DFT results

MACE-MPA-0 (machine-learned potential) run on ScZrTaO6 (P42nm) finished: bulk modulus B_0 = 192 GPa
EAM (force field) run on AgCu8 (P-31m, #162), +1% uniaxial strain along [1-100] finished: E_strain = 0.445 meV per atom, uniaxial stress (tension positive) = 1.117 GPa
OFR2 run on Ta2Al3 (Cmcm, #63) finished: average DOS within approximately ±0.2 eV of the Fermi level = 0.576 states/eV per atom
mBEEF run on BaPb2Sc4O9 (R-3m, #166) finished: harmonic average of the effective mass of holes over crystal directions = 1.782 m_0
TPSS run on LaRuFeSi2 (I-4m2, #119) finished: calculated VBM–CBM gap = 0.00 eV
DFT (r2SCAN) run on Ir3Au5 (P4/mmm, #123) finished: average DOS within approximately ±0.2 eV of the Fermi level = 1.224 states/eV per atom
DFT (r2SCAN) run on Al4Ta3NbO16 (C2, #5) finished: enthalpy of formation = -3.18 eV per atom
HISS run on Au3Li7 (C2/m, #12) finished: average DOS within approximately ±0.2 eV of the Fermi level = 0.281 states/eV per atom
hybrid DFT (HSE06) run on palmierite-type Ba3Nb2O8 (R-3m), +1% biaxial strain in the (0001) plane, other dimensions held finished: calculated direct band gap = 6.170 eV
PET-OMat-S (machine-learned potential) run on YS (P63/mmc), started as NiAs type finished: energy difference ΔE vs. the rock salt (B1) structure = 111.0 meV per atom
DFT (LDA) run on Ni5SnS2 (I4/mmm, #139) finished: average DOS within approximately ±0.2 eV of the Fermi level = 0.688 states/eV per atom
PET-MAD-S 1.6 (machine-learned potential) run on CuNb13O33 (C2/m, #12) finished: V/N = 14.2 Å³/atom [measured: volume 14.04 Å³/atom (294 K, diffraction)]